Simulation summary

1. Zn₂AgPt₂Gd (Imm2, orthorhombic), -2.4% (001) biaxial strain: PET-OMat-S (machine-learned potential) volume 17 Å³ per atom
2. ordered Ge₀.₅Si₀.₅C (P-6m2, hexagonal), uniaxial [0001] strain of -0.5%: PBE+D3(BJ) volume 14 Å³ per atom
3. InSc₂N₃ (C2/m, monoclinic), +0.8% (001) biaxial strain: PET-OMAD-S (machine-learned potential) volume 12 Å³ per atom
4. Pb2STe (P4/mmm): SevenNet-l3i5 (machine-learned potential) volume 32 Å³ per atom
5. AlBi₃N₄ (P-43m, cubic): PET-MAD-S 1.6 (machine-learned potential) volume 18 Å³ per atom
6. NiPdGeSi (P4mm, tetragonal), +1.6% (100) biaxial strain: PET-OMat-S (machine-learned potential) volume 14 Å³ per atom
7. Ga₄PAs₂Sb (R3m, rhombohedral): PET-MAD-S 1.6 (machine-learned potential) volume 24 Å³ per atom
8. MoNb₂Si₆ (C222, orthorhombic): r2SCAN volume 14 Å³ per atom
9. cubic NbKO₃: r²SCAN+rVV10 volume 13 Å³ per atom; vs measured: NbKO3 (P4mm): volume 12.98 Å³/atom (diffraction)
10. CsCl-type AlRu: PET-MAD-S 1.6 (machine-learned potential) volume 13 Å³ per atom; vs measured: volume 13.39 Å³/atom (diffraction)
11. Sn₇Ir₅ (I4mm, tetragonal), -1.5% (001) biaxial strain: PBE volume 20 Å³ per atom
12. SnSTe (P3m1, trigonal), 6 GPa: PBE+D3(BJ) volume 23 Å³ per atom
13. Ru₂Ca₃O₇ (I4/mmm, tetragonal): SevenNet-0 (machine-learned potential) volume 13 Å³ per atom
14. TaNbO5 (Pm), +3% biaxial strain in the (001) plane: PBEsol volume 14 Å³ per atom
15. AlRu₂W (P4/mmm, tetragonal): SevenNet-l3i5 (machine-learned potential) (remark: doubtful: it relaxed to a cell whose proportions differ from the given one's by over 8%) volume 14 Å³ per atom
16. AlGa₂As₂Sb (Imm2, orthorhombic), uniaxial [100] strain of +1.5%: PBEsol volume 25 Å³ per atom
17. PtSnWS6 (P3m1): rev-vdW-DF2 volume 20 Å³ per atom
18. Pd₂Rh₄Gd₂Tm₃ (Pbam, orthorhombic): PBE+U volume 20 Å³ per atom
19. TaTiLaO₆ (P312, trigonal): SevenNet-l3i5 (machine-learned potential) volume 14 Å³ per atom
20. TiMg₄SiO₈ (F-43m, cubic): MACE-MPA-0 (machine-learned potential) volume 10 Å³ per atom
21. NiCo₂Si₆ (I4/mmm, tetragonal): PET-OMat-S (machine-learned potential) volume 13 Å³ per atom
22. GaTlSeTe (R3m, rhombohedral): PBE+D3(BJ) volume 30 Å³ per atom
23. ordered GaTe₀.₅Se₀.₅ (R3m, rhombohedral): PET-OMAD-S+D3(BJ) (machine-learned potential) volume 25 Å³ per atom
24. SnCu₂S₃ (Cc, monoclinic), -1.6% (100) biaxial strain: PBE+D3 volume 20 Å³ per atom; vs measured: unstrained SnCu2S3 (Cc): volume 20.06 Å³/atom (293 K, diffraction)